Simulation summary

crystal & space group & system & observed & theory & remark & result \\
\hline
trigonal Zr2MoCN2 & P3m1 & - & - & GGA-PBE & - & calculated band gap 0.00 eV \\
Na$_{2}$H$_{3}$CO$_{4}$F & P2$_{1}$/m, No. 11 & - & - & GGA-PBEsol & - & volume 9.8 Å³/atom \\
LaPb$_{2}$TaO$_{6}$ & C2/m, No. 12 & - & - & r²SCAN & - & hole mass (harmonic mean over directions) 0.884 m_e \\
niobium disilicide & I4/mmm, No. 139 & at the lattice parameters of WSi$_{2}$ & unstrained NbSi2 (P6222): band gap 0 eV (a metal, no gap) & GGA-PBEsol & - & calculated band gap 0.00 eV \\
yttrium monoaluminate & R$\bar{3}$c, No. 167 & -1.5% equibiaxial strain in (0001) & - & HSE06@PBE & - & calculated smallest direct gap 7.095 eV \\
CdPdAl2 & Fm-3m & - & - & GGA-PBEsol & - & formation energy -0.18 eV/atom \\
W2S3Se & P2/m & - & - & GFN1-xTB (tight binding) & doubtful: it relaxed to a cell whose proportions differ from the given one's by over 8% & energy relative to the Pmm2 order 3.839 meV/atom \\
CdHgZn$_{2}$S$_{4}$ & P3m1, No. 156 & P3m1 configuration, 30% heteroatomic pairs & - & r²SCAN & - & density 5.267 g/cm³; mean distance to the nearest neighbour 2.398 Å; lattice constant a 3.970 Å; lattice constant c 26.43 Å \\
CsMoIn$_{2}$F$_{6}$ & Fm$\bar{3}$m, No. 225 & - & - & GGA-PBEsol & - & magnetic moment 0.30 μB/atom \\
sodium thallide & I4$_{1}$/amd, No. 141 & - & - & GGA-PBE & - & calculated band gap 0.00 eV \\
vacancy-ordered double perovskite Rb2SnBr6 & Fm-3m & - & - & HSE06@PBE & - & calculated smallest direct gap 2.302 eV \\
RuCuAl$_{4}$ & Cmmm, No. 65 & -0.5% equibiaxial strain in (100) & - & r²SCAN & - & lattice constant a 4.423 Å; lattice constant b 8.426 Å; lattice constant c 4.441 Å; density 5.469 g/cm³; mean distance to the nearest neighbour 2.576 Å; shortest distance from Al to its first shell of neighbours 2.563 Å \\
Pd$_{5}$InAs & P4/mmm, No. 123 & +1% equibiaxial strain in (001) & - & AM05 & - & density of states within about 0.2 eV of the Fermi level 0.195 states/eV per atom \\
Cs$_{2}$LiCoF$_{6}$ & P$\bar{3}$m1, No. 164 & - & - & PBE+U & - & largest spin moment on one atom 3.230 μB \\
KCuZrS$_{3}$ & Cmcm, No. 63 & -1% equibiaxial strain in (100) & - & DFT-LDA & - & hole mass (harmonic mean over directions) 0.445 m_e; energy relative to the unstrained cell 1.639 meV/atom; mean in-plane stress, positive in tension -1.360 GPa \\
V6Ni6B & Fd-3m & - & - & GGA-PBE & - & volume 11.7 Å³/atom \\
CdGa$_{2}$Bi$_{2}$ & Cmmm, No. 65 & - & - & r2SCAN+D3(BJ) & - & density of states within about 0.2 eV of the Fermi level 0.462 states/eV per atom \\
WMoS$_{4}$ & - & two-dimensional crystal, biaxial in-plane strain ε = +1% & - & PET-OMat-S (machine-learned potential) & - & energy relative to the unstrained cell 2.764 meV/atom; mean in-plane stress, positive in tension 1.498 N/m \\
elemental selenium & P3$_{1}$21, No. 152 & +2% equibiaxial strain in (0001) & unstrained Se (P3121): volume 26.10 Å³/atom (diffraction) & PET-MAD-S 1.6+D3(BJ) (machine-learned potential) & doubtful: it relaxed to a cell whose proportions differ from the given one's by over 8% & volume 28.6 Å³/atom \\
W$_{3}$MoO$_{12}$ & P4/mmm, No. 123 & -2% equibiaxial strain in (110) & - & DFT-LDA & - & strain normal to the (110) plane 1.611 % \\
Sc2GaAlO6 & P-6m2 & at 16 GPa & - & SevenNet-l3i5 (machine-learned potential) & - & volume 10.2 Å³/atom \\
Zn$_{2}$TiGeO$_{6}$ & R3, No. 146 & - & - & MACE-MPA-0+D3(BJ) (machine-learned potential) & - & elastic constant C44 30.81 GPa; Poisson's ratio (Hill average) 0.363; longitudinal speed of sound in a polycrystal 6.545 km/s; transverse speed of sound in a polycrystal 3.035 km/s; elastic Debye temperature 467.8 K \\
diindium monoxide & Pn$\bar{3}$m, No. 224 & - & In2O (phase not stated): density 6.99 g/cm³ & GGA-PBEsol & - & density 6.412 g/cm³; mean distance to the nearest neighbour 2.178 Å; lattice constant a 5.029 Å; mean distance from the In site to its 2 nearest neighbours 2.178 Å \\
Ti$_{2}$HfCN$_{2}$ & Imm2, No. 44 & -1% uniaxial deformation along [100] & - & GGA-PBEsol & - & longest distance from Ti to its first shell of neighbours 2.204 Å; mean transverse strain 0.227 % \\